First-principles data

According to rMS-RPBEl, SnNi₂V (Fm3̄m) (using the NbNi₂Sn cell parameters) has a magnetic moment per atom of 0.5 μB per atom.
According to HSE06+D3(BJ), K3Ga3SeS2Te3 (P1) (remark: doubtful) has a calculated electronic band gap of 0.7 eV.
At the PET-MAD-S 1.6 (machine-learned potential) level, rock-salt ZnO (uniaxial [001] strain of +1.5%) shows an average volume per atom of 10 Å3/atom. Measurements on unstrained ZnO (P63mc) find a volume of 11.90 Å³/atom (298 K, diffraction).
At the r2SCAN meta-GGA level, Be₂TeO (Cmmm) (remark: doubtful) shows an average electron effective mass of 0.30 m_0.
According to r2SCAN meta-GGA, VTiCN (R-3m) has a heat of formation of -1.2 eV per atom.
According to SOGGA, In2Ga2AsSb2P (Pm) has a highest Γ-point phonon frequency of the simulation cell of 310.2 1/cm and a ΔE_mix vs. Pm In₂Ga₂AsSb₃ and Pm In₂Ga₂AsP₃ of 31.53 meV atom⁻¹.
At the MS2 level, HfPtCu2 (P4/mmm) shows an average DOS within approximately ±0.2 eV of the Fermi level of 0.910 states/eV per atom and an average vF of 3.212 10⁵ m/s.
At the HSE06 hybrid DFT level, CaSe₃ (Pc) shows a calculated electronic band gap of 1.2 eV.
According to rigid-ion Morse (force field), NiO (P3m1) (remark: without LO-TO splitting) has a highest Γ-point phonon frequency of 664 1/cm. In the lab, NiO (R-3m) shows a highest zone-centre phonon of 398.6 cm⁻¹ (295 K, infrared reflectivity).
At the r2SCAN meta-GGA level, WRuAl (I4mm) shows an in-plane ρλ product of 13.07 10⁻¹⁶ Ω m² and a ρ × λ parallel to the c axis of 10.59 10⁻¹⁶ Ω m².
According to r2SCAN meta-GGA, WNiF₆ (R3̄) (remark: without LO-TO splitting) has a highest Γ-point phonon frequency of 606 1/cm.
According to r2SCAN meta-GGA, orthorhombic CaGeO₃ perovskite ((100) in-plane biaxial strain of -0.75%) (remark: without LO-TO splitting) has a highest Γ-point phonon frequency of 805 1/cm.